Computed values

orthorhombic Gd1 Pd1 [Cmcm, no. 63] by revPBE+D3 -> formation energy from the elements -0.81 eV atom⁻¹; vs observed: formation enthalpy = -0.856 eV/atom (298 K, high temperature calorimetry)
orthorhombic Ba1 O8 Se1 V2 [Pnma, no. 62] by revTPSS -> cell volume per atom 14.3 Å³/atom; vs observed: volume = 14.02 Å³/atom (296 K, diffraction)
cubic calcium zirconium trioxide by RPBE -> formation energy from the elements -2.96 eV atom⁻¹; vs observed: CaZrO3 (Pnma): formation enthalpy = -1765.2 kJ/mol, or -3.6591 eV/atom (298 K)
orthorhombic EuMnO₃ (europium manganite) [Pnma, no. 62] by B3LYP -> elastic constant C33 238 GPa, elastic constant C44 94.0 GPa, elastic constant C66 80.3 GPa
monoclinic Ba3 O13 V4 [C2/c, no. 15] by HSE06+D3 -> formation energy from the elements -2.80 eV atom⁻¹
Ba2YGaTe5 [Cmc21] by vdW-DF2 -> unit-cell parameter a 4.624 Å, unit cell dimension b 20.997 Å, c 14.624 Å; vs observed: a = 4.441, b = 20.035, c = 14.053 Å (153 K, diffraction, on the paper's own axes)
monoclinic YCl₃ (yttrium trichloride) [C2/m, no. 12] by r2SCAN+rVV10 -> cohesive energy 4.75 eV atom⁻¹; vs observed: cohesive energy = 4.64 eV per atom (heats of formation)
triclinic Nb2 S11 Tl4 [P-1, no. 2] by PBE0 -> cell volume per atom 28.0 Å³/atom; vs observed: volume = 25.44 Å³/atom (diffraction)
cubic europous fluoride by r2SCAN+D3 -> formation energy from the elements -4.12 eV atom⁻¹; vs observed: formation enthalpy = -1188 kJ/mol
chalcopyrite cadmium tin diarsenide by B3LYP -> elastic constant C33 69.9 GPa, elastic constant C44 29.7 GPa, elastic constant C66 31.5 GPa
monoclinic Mo1 O7 Se1 Zn2 [P2₁, no. 4] by r2SCAN+rVV10 -> unit-cell parameter a 5.142 Å, unit cell dimension b 8.162 Å, c 7.146 Å, angle β between lattice vectors a and c 98.09 deg
Pt2Si [I4/mmm] by revTPSS -> cell volume per atom 15.2 Å³/atom; vs observed: volume = 15.49 Å³/atom (diffraction)
monoclinic Ba(N₃)₂ (barium diazide) [P2₁/m, no. 11] by B3LYP -> unit-cell parameter a 5.539 Å, unit cell dimension b 4.440 Å, c 9.842 Å, angle β between lattice vectors a and c 99.04 deg; vs observed: a = 5.448, b = 4.399, c = 9.613 Å (single crystal, single-crystal X-ray diffraction, on the paper's own axes)
rocksalt ytterbium(II) sulfide by BLYP -> cell volume per atom 23.3 Å³/atom; vs observed: volume = 22.87 Å³/atom (diffraction)
zincochromite (zinc chromite) by r2SCAN0 -> cell volume per atom 10.2 Å³/atom; vs observed: volume = 10.32 Å³/atom (298 K, diffraction)
α-gallium monotelluride by MS2 -> unit-cell parameter a 18.179 Å, unit cell dimension b 4.074 Å, c 10.763 Å, angle β between lattice vectors a and c 107.53 deg; vs observed: a = 17.404, b = 4.077, c = 10.456 Å (on the paper's own axes)
Ti3GeC2 [P63/mmc] by BEEF-vdW -> magnetic moment 0.00 μ_B/atom
FeSi-type chromium monosilicide by DFT-r2SCAN (remark: in its own antiferromagnetic order) -> magnetic moment 0.00 μ_B/atom
gamma-copper monobromide [F-43m, no. 216] by vdW-DF3-opt2 -> elastic constant C33 56.5 GPa, elastic constant C44 15.9 GPa, elastic constant C66 15.9 GPa; vs observed: C44 = 14.7 GPa
cubic Cs₂AgBiBr₆ (caesium silver bismuth bromide) [Fm-3m, no. 225], on the r2SCAN+rVV10 structure by DFT-HSE06 -> calculated bandgap 2.08 eV; vs observed: band gap = 2.19 eV (double perovskite, earlier high-pressure experiment)
tetragonal TiRh by optB86b-vdW -> cell volume per atom 14.7 Å³/atom; vs observed: volume = 14.95 Å³/atom (diffraction)
cubic Ho1 Ni1 Sb1 [F-43m, no. 216] by vdW-DF-cx -> formation energy from the elements -0.94 eV atom⁻¹
orthorhombic lead hafnium oxide [Pbam, no. 55] by RPBE -> formation energy from the elements -2.35 eV atom⁻¹
hexagonal perovskite Ba₅Nb₄O₁₅ by BLYP -> formation energy from the elements -3.05 eV atom⁻¹
PdSe [P42/mbc], on the r2SCAN structure by HSE06 with spin-orbit coupling -> calculated smallest direct band-gap energy Eg,dir 0.99 eV
hexagonal yttrium disilicide by r2SCAN+rVV10 -> cohesive energy 5.24 eV atom⁻¹
Na7Co2O6 [C2/c] by RPBE -> μ_spin(Co) 2.38 Bohr magnetons, μ_spin(O) 0.26 Bohr magnetons
K2SO4 [Pnma] by BEEF-vdW -> bulk modulus K 29 GPa
monoclinic boron trisulfide by PBE+D3 -> cell volume per atom 19.4 Å³/atom; vs observed: volume = 20.04 Å³/atom (diffraction)
yttrium gallium garnet (YGG) by r2SCANh (remark: of the electrons alone, at long wavelengths) -> refractive index n 1.92, double refraction 0.000; vs observed: refractive index = 1.93 (single crystal, at 633 nm)
Fe2Mo3O8 [P63mc], on the r2SCAN+U structure by r2SCAN with its own U and V -> calculated bandgap 2.84 eV; vs observed: band gap = 1.0 eV (polar hexagonal A2Mo3O8 (kamiokite type), single crystal, optical transmittance)
layered perovskite strontium pyroniobate [Cmc2₁, no. 36] by PBE0 -> cell volume per atom 13.9 Å³/atom; vs observed: volume = 13.58 Å³/atom (diffraction)